Relaxed structures from a DFT study of Ni on Mo's site in MoTe2 (P63/mmc)

They can include metastable forms and reference structures, such as a clean host or a free molecule. Learned potentials proposed many of the starting structures, and made any amorphous part.

A periodic cell (Mo17NiTe36, charge -1, net moment 3 μB), relaxed in DD-RSH-CAM with forces of up to 0.18 eV/Å left:
54
Lattice="10.6266 0 0 5.3133 9.2029 0 0 0 14.1809" pbc="T T T"
Te 5.318 0.971 1.623
Te 8.944 7.196 1.62
Te 12.364 7.19 1.637
Te 3.523 4.084 1.815
Te 7.13 4.085 1.829
Te 5.33 7.199 1.833
Te 1.825 0.976 1.87
Te 8.813 1.032 1.869
Te 10.638 4.16 1.855
Mo 6.878 1.942 3.54
Mo 3.746 1.968 3.541
Mo 5.314 5.105 3.543
Mo 12.419 5.309 3.546
Mo 8.85 5.362 3.545
Mo 7.308 8.046 3.542
Mo 13.983 8.061 3.546
Mo 10.644 8.2 3.544
Ni 10.651 2.06 3.556
Te 1.847 1.01 5.225
Te 8.833 0.994 5.222
Te 10.597 4.163 5.233
Te 3.526 4.081 5.271
Te 7.129 4.08 5.257
Te 5.335 7.197 5.254
Te 5.325 0.974 5.461
Te 8.932 7.212 5.467
Te 12.358 7.183 5.454
Te 3.552 2.054 8.857
Te 7.099 2.055 8.857
Te 10.639 2.051 8.857
Te 5.324 5.119 8.852
Te 8.865 5.117 8.857
Te 12.41 5.115 8.856
Te 7.092 8.188 8.857
Te 10.641 8.191 8.872
Te 14.185 8.189 8.855
Mo 1.786 1.033 10.636
Mo 5.33 1.043 10.637
Mo 8.872 1.033 10.635
Mo 3.558 4.101 10.635
Mo 7.097 4.102 10.636
Mo 10.641 4.101 10.634
Mo 5.328 7.165 10.635
Mo 8.865 7.165 10.635
Mo 12.422 7.163 10.634
Te 3.551 2.054 12.414
Te 7.101 2.055 12.415
Te 10.638 2.052 12.413
Te 5.324 5.12 12.419
Te 8.865 5.116 12.412
Te 12.41 5.115 12.413
Te 7.093 8.187 12.413
Te 10.642 8.186 12.399
Te 14.185 8.188 12.413

A periodic cell (Mo17NiTe36, charge +1, net moment 3 μB), relaxed in DD-RSH-CAM:
54
Lattice="10.6266 0 0 5.3133 9.2029 0 0 0 14.1809" pbc="T T T"
Te 5.322 0.993 1.679
Te 8.918 7.188 1.696
Te 12.385 7.204 1.686
Te 1.812 0.96 1.821
Te 3.531 4.08 1.81
Te 7.1 4.097 1.786
Te 10.644 4.17 1.813
Te 5.322 7.164 1.781
Te 8.843 1.047 1.858
Mo 6.958 2.017 3.541
Ni 10.676 2.081 3.534
Mo 5.324 5.118 3.546
Mo 8.833 5.258 3.548
Mo 12.403 5.261 3.542
Mo 7.185 8.084 3.543
Mo 14.096 8.081 3.55
Mo 10.653 8.201 3.546
Mo 3.674 1.974 3.551
Te 8.875 0.998 5.229
Te 1.839 1.002 5.268
Te 3.531 4.081 5.282
Te 7.1 4.091 5.304
Te 10.594 4.163 5.27
Te 5.328 7.161 5.312
Te 5.344 0.99 5.412
Te 8.909 7.204 5.395
Te 12.378 7.183 5.406
Te 3.551 2.051 8.859
Te 7.098 2.052 8.86
Te 10.638 2.05 8.862
Te 5.324 5.117 8.86
Te 8.866 5.118 8.86
Te 12.409 5.116 8.859
Te 7.094 8.187 8.861
Te 10.64 8.188 8.871
Te 14.183 8.188 8.857
Mo 1.787 1.033 10.636
Mo 5.329 1.042 10.635
Mo 8.871 1.033 10.635
Mo 3.556 4.1 10.635
Mo 7.1 4.1 10.636
Mo 10.642 4.101 10.634
Mo 5.328 7.169 10.634
Mo 8.867 7.166 10.635
Mo 12.42 7.165 10.634
Te 3.551 2.053 12.411
Te 7.099 2.053 12.412
Te 10.637 2.052 12.408
Te 5.323 5.119 12.409
Te 8.866 5.117 12.409
Te 12.408 5.117 12.411
Te 7.094 8.186 12.409
Te 10.64 8.188 12.399
Te 14.182 8.188 12.409

A periodic cell (Mo17NiTe36, charge +1, net moment 1 μB), relaxed in DD-RSH-CAM with forces of up to 0.25 eV/Å left:
54
Lattice="10.6266 0 0 5.3133 9.2029 0 0 0 14.1809" pbc="T T T"
Te 12.369 7.199 1.644
Te 5.337 0.983 1.651
Te 8.918 7.206 1.686
Te 1.834 0.984 1.844
Te 3.522 4.08 1.811
Te 7.1 4.093 1.785
Te 10.642 4.186 1.844
Te 5.327 7.161 1.78
Te 8.805 0.987 1.851
Ni 10.628 2.061 3.47
Mo 5.319 5.113 3.55
Mo 8.807 5.271 3.54
Mo 14.074 8.04 3.544
Mo 10.672 8.205 3.549
Mo 3.737 1.981 3.553
Mo 6.928 2.022 3.552
Mo 12.455 5.321 3.556
Mo 7.181 8.056 3.551
Te 1.83 0.993 5.235
Te 8.826 0.998 5.232
Te 10.638 4.18 5.246
Te 3.525 4.079 5.295
Te 7.108 4.095 5.308
Te 5.324 7.162 5.317
Te 5.341 0.978 5.447
Te 8.925 7.194 5.411
Te 12.378 7.211 5.452
Te 3.552 2.053 8.86
Te 7.098 2.054 8.86
Te 10.638 2.052 8.859
Te 5.325 5.118 8.86
Te 8.866 5.118 8.861
Te 12.411 5.117 8.859
Te 7.094 8.188 8.859
Te 10.64 8.19 8.872
Te 14.185 8.188 8.86
Mo 1.786 1.034 10.635
Mo 5.33 1.042 10.636
Mo 8.873 1.034 10.635
Mo 3.559 4.101 10.635
Mo 7.101 4.101 10.636
Mo 10.642 4.101 10.634
Mo 5.33 7.167 10.634
Mo 8.868 7.167 10.635
Mo 12.421 7.165 10.634
Te 3.552 2.054 12.41
Te 7.099 2.053 12.411
Te 10.638 2.052 12.411
Te 5.325 5.118 12.41
Te 8.867 5.118 12.411
Te 12.411 5.117 12.409
Te 7.094 8.186 12.409
Te 10.642 8.187 12.398
Te 14.184 8.187 12.41

A periodic cell (Mo17NiTe36, charge -2, net moment 2 μB), relaxed in DD-RSH-CAM with forces of up to 0.18 eV/Å left:
54
Lattice="10.6266 0 0 5.3133 9.2029 0 0 0 14.1809" pbc="T T T"
Te 5.333 0.939 1.596
Te 1.957 0.907 1.657
Te 8.705 0.966 1.707
Te 8.924 7.118 1.734
Te 12.352 7.134 1.706
Te 7.125 4.108 1.845
Te 5.309 7.127 1.769
Te 3.442 4.066 1.881
Te 10.614 3.957 2.033
Ni 10.654 1.439 3.307
Mo 3.748 1.889 3.514
Mo 6.88 1.964 3.521
Mo 7.163 8.106 3.5
Mo 14.085 8.112 3.515
Mo 5.294 5.109 3.554
Mo 8.859 5.262 3.639
Mo 12.337 5.303 3.641
Mo 10.66 8.218 3.557
Te 1.789 1.052 5.186
Te 8.874 1.104 5.182
Te 3.49 4.029 5.264
Te 7.072 4.068 5.298
Te 5.319 7.173 5.275
Te 8.861 7.264 5.393
Te 12.408 7.271 5.431
Te 5.339 0.973 5.463
Te 10.595 4.279 5.483
Te 8.847 5.111 8.847
Te 12.398 5.109 8.847
Te 3.537 2.041 8.862
Te 7.086 2.043 8.867
Te 10.626 2.042 8.863
Te 5.308 5.109 8.857
Te 7.076 8.179 8.863
Te 10.622 8.175 8.868
Te 14.175 8.182 8.863
Mo 1.775 1.022 10.644
Mo 5.315 1.025 10.64
Mo 8.86 1.024 10.644
Mo 3.541 4.092 10.638
Mo 7.085 4.095 10.64
Mo 10.626 4.099 10.629
Mo 8.849 7.148 10.637
Mo 5.315 7.154 10.642
Mo 12.406 7.151 10.634
Te 3.542 2.046 12.417
Te 7.085 2.046 12.416
Te 10.627 2.05 12.417
Te 5.308 5.106 12.422
Te 8.857 5.103 12.421
Te 12.389 5.104 12.418
Te 7.083 8.17 12.419
Te 10.624 8.167 12.405
Te 14.167 8.174 12.418

A periodic cell (Mo17NiTe36, charge -3, net moment 1 μB), relaxed in DD-RSH-CAM:
54
Lattice="10.6266 0 0 5.3133 9.2029 0 0 0 14.1809" pbc="T T T"
Te 1.944 0.936 1.625
Te 5.332 0.96 1.644
Te 8.692 0.93 1.66
Te 8.91 7.124 1.749
Te 12.346 7.107 1.731
Te 7.133 4.095 1.849
Te 5.32 7.148 1.779
Te 3.486 4.074 1.852
Te 10.6 3.918 2.045
Ni 10.634 1.48 3.301
Mo 3.703 1.931 3.522
Mo 6.912 1.958 3.536
Mo 14.085 8.124 3.501
Mo 7.166 8.159 3.507
Mo 5.304 5.113 3.557
Mo 8.863 5.253 3.646
Mo 12.381 5.252 3.634
Mo 10.642 8.204 3.557
Te 1.768 1.069 5.213
Te 8.834 1.075 5.239
Te 3.529 4.044 5.295
Te 7.081 4.064 5.308
Te 5.315 7.198 5.264
Te 5.323 0.986 5.428
Te 12.408 7.243 5.4
Te 8.857 7.258 5.384
Te 10.609 4.257 5.496
Te 8.852 5.11 8.837
Te 12.396 5.108 8.838
Te 3.538 2.041 8.858
Te 7.086 2.039 8.854
Te 10.625 2.038 8.864
Te 5.311 5.112 8.856
Te 7.078 8.182 8.856
Te 10.624 8.175 8.864
Te 14.169 8.181 8.853
Mo 1.781 1.018 10.644
Mo 5.317 1.029 10.638
Mo 8.85 1.018 10.642
Mo 3.537 4.09 10.636
Mo 7.092 4.089 10.635
Mo 10.627 4.103 10.626
Mo 8.848 7.146 10.634
Mo 12.408 7.147 10.633
Mo 5.314 7.161 10.637
Te 3.544 2.046 12.422
Te 7.083 2.044 12.421
Te 10.625 2.047 12.412
Te 5.312 5.106 12.414
Te 8.857 5.103 12.421
Te 12.39 5.102 12.419
Te 7.085 8.171 12.423
Te 10.625 8.168 12.404
Te 14.164 8.173 12.422
